DFT results

HfTi2VO8 [Cmm2] by rSCAN (remark: doubtful: it includes the strain energy of another functional's geometry) => heat of formation -3.28 eV/atom
Nb2Pt3SSe9 [P3m1] by PBE+D3(BJ) => heat of formation -0.54 eV/atom
La4Zr3O12 [R-3] by TPSS (remark: doubtful: it includes the strain energy of another functional's geometry) => heat of formation -3.52 eV/atom
CsInO2 [P6_3/mmc] by DFT (PBEsol) => heat of formation -1.53 eV/atom
Li4HfCO6 [C2] by DFT (r2SCAN) => heat of formation -2.36 eV/atom
ScInGa2O6 [R3] by DFT (PBEsol) => heat of formation -2.26 eV/atom
ordered Sn0.5Ge0.5Te [P4/mmm] by DFT (PBE) => heat of formation -0.16 eV/atom
PdAu4Cu3Sn4 [C2/m] by DFT (PBE) => heat of formation -0.16 eV/atom
MgZn2O3 [P6_3mc] by DFT (PBEsol) => heat of formation -1.86 eV/atom
Ga2NI [P-6m2] by DFT (LDA) (remark: doubtful: it includes the strain energy of another functional's geometry) => heat of formation -0.25 eV/atom
Hf4S3SeTe4 [P3m1] by rev-vdW-DF2 => heat of formation -1.21 eV/atom
IrCo2Ni [P3m1] by DFT (r2SCAN) (remark: doubtful: it includes the strain energy of another functional's geometry) => heat of formation 0.05 eV/atom
LiHg [R-3m] by DFT (PBEsol) => heat of formation -0.30 eV/atom; vs experiment: LiHg (Pm-3m): formation enthalpy = -88 kJ/mol
Ti5CoAl10 [P4mm] by DFT (r2SCAN) => heat of formation -0.44 eV/atom
HfNbRe2 [C2/m] by DFT (PBE) (remark: doubtful: it includes the strain energy of another functional's geometry) => heat of formation -0.11 eV/atom
Pb2CGe [R3m] by DFT (PBE) (remark: doubtful: it includes the strain energy of another functional's geometry) => heat of formation 1.01 eV/atom
PbGe7 [Pmm2] by SevenNet-l3i5 (machine-learned potential) => heat of formation 0.08 eV/atom
VMoO5 [I4mm] by revPBE => heat of formation -1.92 eV/atom
W3MnCo4P4 [Pm] by MACE-MPA-0 (machine-learned potential) => heat of formation -0.51 eV/atom
Zr3TiMn8 [P3m1] by DFT (PBE) => heat of formation -0.19 eV/atom
Ni2SiO4 [Fd-3m], spins ferromagnetic by DFT (PBE) => heat of formation -1.53 eV/atom; vs experiment: Ni2SiO4 (Fd-3m): formation enthalpy = -1390 kJ/mol (powder, 298.15 K)
Ge2SbAlTe5 [P3m1] by rev-vdW-DF2 => heat of formation -0.17 eV/atom
W4C3 [R-3m] by MACE-MPA-0 (machine-learned potential) => heat of formation 0.15 eV/atom
MnFePt6 [P4/mmm] by PET-OMat-S (machine-learned potential) => heat of formation -0.29 eV/atom